First-principles data

tetragonal MoIrCo6 in P4/mmm | OFR2 | magnetic moment 0.70 μB/atom
trigonal Pt2TeSe6 in P-31m | DFT-PBEsol (remark: doubtful: differences from other cells or methods may come from unequal k-meshes, smearings or other settings) | Voigt–Reuss–Hill shear modulus 26.69 GPa | isotropic Young's modulus in the Voigt–Reuss–Hill (VRH) scheme 69.45 GPa | single-crystal elastic constant C11 129.6 GPa | single-crystal elastic constant C12 51.66 GPa | single-crystal elastic constant C13 47.77 GPa | single-crystal elastic constant C33 49.55 GPa
tetragonal NbO2 in I41/a | rSCAN | calculated energy band gap 0.48 eV; vs observed: NbO2 (distorted rutile (low-temperature tetragonal), I41/a): band gap = 0.57 eV (film, 20 nm, FTIR reflectance and transmittance)
tetragonal V5CoSi2 in P-4m2, +3.6% uniaxial strain along [110] | DFT-PBEsol | volume per atom 12.3 Å^3/atom
tetragonal BeHg4Se5 in I-4, +1.6% biaxial strain in the (100) plane | PET-OMat-S (machine-learned potential) | volume per atom 27.8 Å^3/atom
Pd3Au2Sn3 in R-3m | DFT-PBEsol | volume per atom 18.2 Å^3/atom
Si2C3 in Imma, +2.4% biaxial strain in the (010) plane | HSE06+D3(BJ) | calculated energy band gap 0.00 eV
cubic Ba2CaWO6 in Fm-3m | MACE-MPA-0 (machine-learned potential) | Voigt–Reuss–Hill shear modulus 60.40 GPa | isotropic Young's modulus in the Voigt–Reuss–Hill (VRH) scheme 152.6 GPa | single-crystal elastic constant C11 205.1 GPa | single-crystal elastic constant C12 58.75 GPa | single-crystal elastic constant C44 53.12 GPa | isotropic Poisson ratio (VRH) 0.263
KNiSbBr2Cl4 in C2 | r2SCAN+rVV10 | harmonic mean of the directional hole effective masses 2.502 m_e | largest local magnetic moment (spin contribution) 1.606 Bohr magnetons
Pd2Si3 in P-4c2 | DFT-r2SCAN | electronic density of states near the Fermi level (within about 0.4 eV) 0.370 states/eV per atom
hexagonal HfTiAs in P-62m | PET-OMAD-S (machine-learned potential) | single-crystal elastic constant C44 80.77 GPa | isotropic Poisson ratio (VRH) 0.275 | aggregate compressional wave velocity VP 4.655 km s⁻¹ | transverse elastic wave velocity in the polycrystal 2.593 km s⁻¹ | Debye temperature ΘD from the average sound velocity 334.8 K
Ti4NbW3Cu4 in P-1, at 2.5 GPa | DFT-r2SCAN | lattice constant a 6.299 Å | lattice parameter b 6.301 Å | unit cell dimension c 9.363 Å | ρ_calc 10.34 g/cm^3 | average nearest-neighbor distance 2.627 Å | shortest Nb–X distance (X in the first shell) 2.710 Å
monoclinic C6H4BrNO in P21 | rVV10 (remark: doubtful: it relaxed to a cell whose proportions differ from the given one's by over 8%) | harmonic mean of the directional hole effective masses 2.781 m_e
TaMnIrNi in Pmmm | DFT-r2SCAN (remark: doubtful) | formation enthalpy -0.42 eV/atom
CO2 in Pa-3, at 1 GPa | DD-RSH-CAM | calculated energy band gap 12.54 eV
rhombohedral LaCuF6 in R-3m, on the lattice of AcCuF6 | TASK | magnetic moment 0.25 μB/atom